Simulation summary

Within r2SCAN, tetragonal LaNiCuSi₂ (I-4m2, No. 119) is found to have a field gradient Vzz (Si) of 2.61 ×10²¹ V/m² and a field gradient's asymmetry (Si) of 0.35.
V3Ni20B6 (Fm-3m) was studied in r2SCAN, where its plasma frequency equals 2.05 eV, its rms Fermi velocity equals 1.48 ×10⁵ m/s, its resistivity times mean free path equals 19.3 ×10⁻¹⁶ Ω m² and its spin polarisation of current equals -7 %.
Yb2GeSe4 (P21/m) was studied in r2SCAN+rVV10, where its volume equals 24.8 Å³/atom.
Within r2SCAN+rVV10 shifted to the HSE06 gap, monoclinic C₃H₇NO₅ (P2₁/c, No. 14) is found to have an onset of direct absorption at 1 per μm of 6.60 eV, a computed onset above band gap of 0.04 eV, an onset of direct absorption at 10 per μm of 6.81 eV, a direct absorption at 589 nm of 0.00 per μm and an efficiency of an ideal solar cell 0.5 μm thick by direct absorption of 0.0 %.
tetragonal Ca₅Si₂P (I4/mcm, No. 140) was studied in r2SCAN, where its bulk modulus equals 46 GPa.
LiCuAu2 (P4/mmm) was studied in r2SCAN, where its volume equals 14.5 Å³/atom.
Y16Ru5In14 (P2/m) was studied in r2SCAN, where its electrons per atom (filled shells, Y 4d) equals 2.0, its band centre from the Fermi level (filled shells, Y 4d) equals -1.90 eV, its electrons per atom (filled shells, Ru 4d) equals 7.5, its band centre from the Fermi level (filled shells, Ru 4d) equals -1.85 eV, its electrons per atom (filled shells, In 5s) equals 1.1 and its band centre from the Fermi level (filled shells, In 5s) equals -5.74 eV.
Within HSE06, Hg2MnTe3 (P3m1) is found to have a computed band gap of 0.71 eV.
Within r2SCAN, orthorhombic Ce (Cmcm, No. 63) is found to have a shear modulus of 36.6 GPa, a Young's modulus of 86.6 GPa, a Poisson ratio of 0.18, a density of 9.17 g/cm³, a hydrostatic bulk modulus of 43.9 GPa and a universal anisotropy index of 0.39. When Ce (Fm-3m) is measured, the Young's modulus is 33.6 GPa (CRC handbook value), the Poisson's ratio is 0.25 (polycrystal, 298 K), the density is 6.77 g/cm³ (298 K) and the bulk modulus is 21.5 GPa. When Ce (fcc, Fm-3m) is measured, the shear modulus is 12.3 GPa.
Sc5ZrIn4 (P4/mmm) was studied in r2SCAN, where its states at the Fermi level equals 0.62 per eV per atom.
cubic SrCu₃Pd₄O₁₂ (Im-3, No. 204) was studied in r2SCAN+U, where its site moments (Cu) equals 0.63 μB, its site moments (Pd) equals 0.07 μB and its site moments (O) equals 0.07 μB.
Within r2SCAN, monoclinic Zr₃InN (C2/m, No. 12) is found to have a field gradient Vzz (In) of -21.3 ×10²¹ V/m², a field gradient's asymmetry (In) of 0.29, a quadrupole coupling size (In) of 398 MHz, a highest NQR line (In) of 65.9 MHz, a field gradient Vzz (N) of 0.39 ×10²¹ V/m² and a field gradient's asymmetry (N) of 0.08.